First-principles data

Calculations on alpha-GaLiO2 in R-3m with an optimally tuned hybrid with spin-orbit coupling yield a calculated band gap of 6.99 eV. As measured, GaLiO2 (Pna21) has a band gap of 5.6 eV (powder, optical band gap). With DFT-PBEsol, we obtain for the cesium nickel phosphide Cs2NiP in P21/m a calculated band gap of 0.00 eV. Calculations on ScOI in Pmmn with DD-RSH-CAM with spin-orbit coupling yield a calculated band gap of 4.31 eV. Calculations on NaGeBr3 in R-3 with DFT-HSE06 yield a calculated band gap of 4.08 eV. Calculations on MgGa2Te4 in I-4 with DD-RSH-CAM with spin-orbit coupling yield a calculated band gap of 2.15 eV. Calculations on the potassium palladium hydride K2PdH3 in Immm with DFT-r2SCAN yield a calculated band gap of 0.00 eV. With DFT-r2SCAN, we obtain for BaAl2F8 in C2/m a calculated band gap of 8.25 eV. With DFT-HSE06, we obtain for the lead zinc telluride PbZn4Te5 in P3m1 a calculated band gap of 1.82 eV. Calculations on CaP2O6 in C2/c with DFT-HSE06 yield a calculated band gap of 7.72 eV. With DFT-HSE06, we obtain for SnGeO4 in Cmmm a calculated band gap of 3.06 eV. Calculations on NbON in Pca21 with DD-r²SCANH with spin-orbit coupling yield a calculated band gap of 2.36 eV. Experimentally, NbON (P21/c) has an optical gap of 2.1 eV (at an unstated temperature, on a film). With DFT-HSE06, we obtain for 6H hexagonal perovskite Ta2SrBa3O9 a calculated band gap of 5.70 eV.